DFT results

* Sc₃AlO (space group Pm3̄m), ε_biax = -3% in the (111) plane: MACE-MPA-0 (machine-learned potential) V/N 16 Å³ per atom
* In₄N₂PAs (space group Pmm2): PET-OMAD-S (machine-learned potential) V/N 21 Å³ per atom
* NaSrHfNbO₆ (space group P4/nmm): DFT (PBEsol) V/N 13 Å³ per atom
* Hf₄Pt₃Au (space group Pm): DFT (LDA) V/N 18 Å³ per atom
* Rb₂MgHgF₆ (space group Fm3̄m): rMS-RPBEl V/N 17 Å³ per atom
* Zr₂Br₅Cl (space group Amm2): rVV10 V/N 30 Å³ per atom
* wurtzite-stannite Ag₂HgGeS₄: MACE-MPA-0 (machine-learned potential) V/N 24 Å³ per atom
* In₂AlSb₃ (space group Imm2): DFT (LDA) V/N 31 Å³ per atom
* Cu₂Au₃Sb (space group Cmmm): DFT (PBEsol) V/N 16 Å³ per atom
* Cs₂TiI₃Cl₃ (space group Fmm2): DFT (r2SCAN) V/N 38 Å³ per atom
* C₉H₅N (space group P1̄), pressurized to 1 GPa: HSE06+D3(BJ) V/N 10 Å³ per atom; vs measured: C9H5N (P-1) at ambient pressure: volume = 11.57 Å³/atom (173 K, diffraction)
* VZnBi (space group I4/mmm): DFT (PBEsol) V/N 19 Å³ per atom
* MgTi₂Pt₄Zn (space group R3̄m): PET-OMat-S (machine-learned potential) V/N 16 Å³ per atom
* TiPtS₂Se₂ (space group P3̄m1), ε_biax = -0.75% in the (112̄0) plane: rVV10 V/N 21 Å³ per atom
* Mg2HgZnSe3S (space group Cm), at 4.5 GPa: MACE-MPA-0 (machine-learned potential) V/N 24 Å³ per atom
* Y₅Zr₃N₈ (space group R3̄m): PET-MAD-S 1.6 (machine-learned potential) V/N 14 Å³ per atom
* AuCu₄Mg₃Zn (space group Fmm2): DFT (PBEsol) V/N 15 Å³ per atom
* Pd₂Pt₂Al (space group I4/mmm): DFT (r2SCAN) V/N 15 Å³ per atom
* Nb₂CoCu (space group I4/mmm), +1.5% uniaxial strain parallel to [110]: DFT (PBEsol) V/N 14 Å³ per atom
* MgMnSn (space group P4/nmm), spin-unpolarized: DFT (PBEsol) V/N 18 Å³ per atom
* KLiCdSe₂ (space group C2/m): hybrid DFT (HSE06) V/N 28 Å³ per atom
* In₃AlP₄ (space group Cmmm): PET-OMat-S (machine-learned potential) V/N 20 Å³ per atom
* C₃₂H₃₀O₈S₂ (space group P1̄), pressurized to 0.5 GPa: r2SCAN+D3(BJ) V/N 9 Å³ per atom; vs measured: C32H30O8S2 (P-1) at ambient pressure: volume = 9.78 Å³/atom (100 K, diffraction)
* Ga₃Al₅PAs₇ (space group Pm), -0.8% uniaxial strain parallel to [001]: PET-OMAD-S (machine-learned potential) V/N 22 Å³ per atom
* LiLa2RuO6 (space group P21/c), +2.4% biaxial strain in the (001) plane: DFT (r2SCAN) V/N 13 Å³ per atom; vs measured: unstrained LiLa2RuO6 (P21/c): volume = 12.20 Å³/atom (diffraction)
* C₁₈H₈N₄O₂ (space group C2/m), pressurized to 4 GPa: MACE-MPA-0+D3(BJ) (machine-learned potential) V/N 9 Å³ per atom; vs measured: C18H8N4O2 (C2/m) at ambient pressure: volume = 10.04 Å³/atom (296 K, diffraction)
* NbPd₂ (space group Immm), +1% uniaxial strain parallel to [100]: hybrid DFT (HSE06) V/N 15 Å³ per atom
* CuCo4NiGa2 (space group R-3m): DFT (r2SCAN) V/N 11 Å³ per atom
* C20H14S2 (space group P21/c), at 1 GPa: HSE06+D3 V/N 9 Å³ per atom; vs measured: C20H14S2 (P21/c) at ambient pressure: volume = 10.11 Å³/atom (93 K, diffraction)
* Y₂Fe₂CGe₂ (space group C2/m): DFT (r2SCAN) V/N 16 Å³ per atom
* Nb₈Al (space group C2/m): DFT (r2SCAN) V/N 18 Å³ per atom
* AgBi2F8 (space group C2/m), at 15 GPa: DFT (PBEsol) V/N 11 Å³ per atom